Simulation summary

With HSE, we obtain for Sb2Se2S (Pnma, #62) a calculated minimum direct band gap of 1.49 eV and a calculated E_g^SOC of 1.31 eV. As measured, Sb2Se2S (alloy, Pnma) has a band gap of 1.25 eV (nanostructure, optical absorption).
With HSE, we obtain for CdGe2O5 (P-1) a calculated minimum direct band gap of 3.76 eV, a mass density of 6.19 g cm⁻³ and a decomposition energy (negative if stable) of 12 meV/atom.
With HSE, we obtain for AgZn2AlTe4 (I-42m, #121) a calculated minimum direct band gap of 2.01 eV and a calculated E_g^SOC of 1.76 eV.
Calculations on ThOTe (thorium oxytelluride) (P4/nmm, #129) with r2SCANh yield a calculated minimum direct band gap of 1.59 eV, a calculated E_g^SOC of 1.26 eV, a mass density of 8.54 g cm⁻³ and a decomposition energy (negative if stable) of -94 meV/atom. In experiments on ThOTe (P4/nmm), the optical gap is 1.45 eV (at an unstated temperature, by optical absorption, on a single crystal) and the density is 9.72 g/cm³ (PbFCl type, X-ray density, X-ray diffraction).
With HSE, we obtain for CaAl2Se4 (Fddd) a calculated minimum direct band gap of 3.91 eV, a calculated E_g^SOC of 3.78 eV, a mass density of 3.84 g cm⁻³ and a decomposition energy (negative if stable) of -20 meV/atom.
With HSE, we obtain for BaGe7N10 (Pc) a calculated minimum direct band gap of 3.98 eV and a calculated E_g^SOC of 3.87 eV.
With HSEsol, we obtain for SrCaYBiO6 (P-1, #2) a calculated minimum direct band gap of 4.35 eV, a calculated E_g^SOC of 4.16 eV, a mass density of 6.24 g cm⁻³ and a decomposition energy (negative if stable) of 3 meV/atom.
With r2SCANh, we obtain for Ta3N5 (Cmcm) a calculated minimum direct band gap of 2.46 eV, a calculated E_g^SOC of 2.24 eV, a mass density of 10.00 g cm⁻³ and a decomposition energy (negative if stable) of -122 meV/atom. Experimentally, Ta3N5 (Cmcm) has a density of 9.85 g/cm³.
Calculations on Sb2O2(SeO4) (C2/c, #15) with HSE yield a calculated minimum direct band gap of 4.09 eV, a calculated E_g^SOC of 3.90 eV, a mass density of 4.68 g cm⁻³ and a decomposition energy (negative if stable) of 171 meV/atom.
With HSE06+D3, we obtain for MgZnTeSe (R3m) a calculated minimum direct band gap of 2.66 eV, a calculated E_g^SOC of 2.37 eV, a mass density of 4.63 g cm⁻³ and a decomposition energy (negative if stable) of 73 meV/atom.
Calculations on LaP3O9 (lanthanum metaphosphate) (C2221, #20) with HSE yield a calculated minimum direct band gap of 7.53 eV, a calculated E_g^SOC of 7.53 eV, a mass density of 3.40 g cm⁻³ and a decomposition energy (negative if stable) of -14 meV/atom. Experiment gives LaP3O9 (amorphous) a density of 3.26 g/cm³ (melt-quenched glass).
Calculations on KCuThS3 (Cmcm) with HSE yield a calculated minimum direct band gap of 3.10 eV, a calculated E_g^SOC of 3.06 eV, a mass density of 4.69 g cm⁻³ and a decomposition energy (negative if stable) of -29 meV/atom. Experimentally, it has an optical gap of 2.95 eV (at an unstated temperature, by optical spectroscopy) and a band gap of 2.95 eV (optical measurement).